Crystal; Space group; System; lab value; Theory; Average volume per atom [Å3/atom]
TaSbSe₅; I4mm, No. 107; -; -; PBE; 47.1
Bi₂MnS₄; R3̄m, No. 166; -; -; vdW-DF2; 26.1
ordered Hf₀.₂Ti₀.₈Se₂; P3̄m1, No. 164; under biaxial strain of -0.75% in the (0001) plane; -; PBE+D3(BJ); 21.0
Sn₂CuAgNi₄; R3̄m, No. 166; under biaxial strain of +0.75% in the (101̄0) plane; -; PBE; 14.2
MoCsF₃; Pm3̄m, No. 221; -; -; MACE-MPA-0 (machine-learned potential); 20.4
AsGa₂Al₅N₈; P4̄2m, No. 111; -; -; PET-MAD-S 1.6 (machine-learned potential); 11.1
GaB₂P₃; P3m1, No. 156; -; -; PET-MAD-S 1.6 (machine-learned potential); 14.3
InCo₂P; P2₁, No. 4; -; -; PBEsol; 13.5
L12 PtNi3; Pm-3m; at 2 GPa; -; PBE; 12.1
Au; -; -; volume 16.96 Å³/atom (diffraction); PW91; 18.2
V₂MgO₆; C2/m, No. 12; pressurized to 4 GPa; V2MgO6 (C2/m) at ambient pressure: volume 11.28 Å³/atom (diffraction); vdW-DF; 11.4
GeSi2O6; C2; -; -; PET-OMat-S (machine-learned potential); 13.6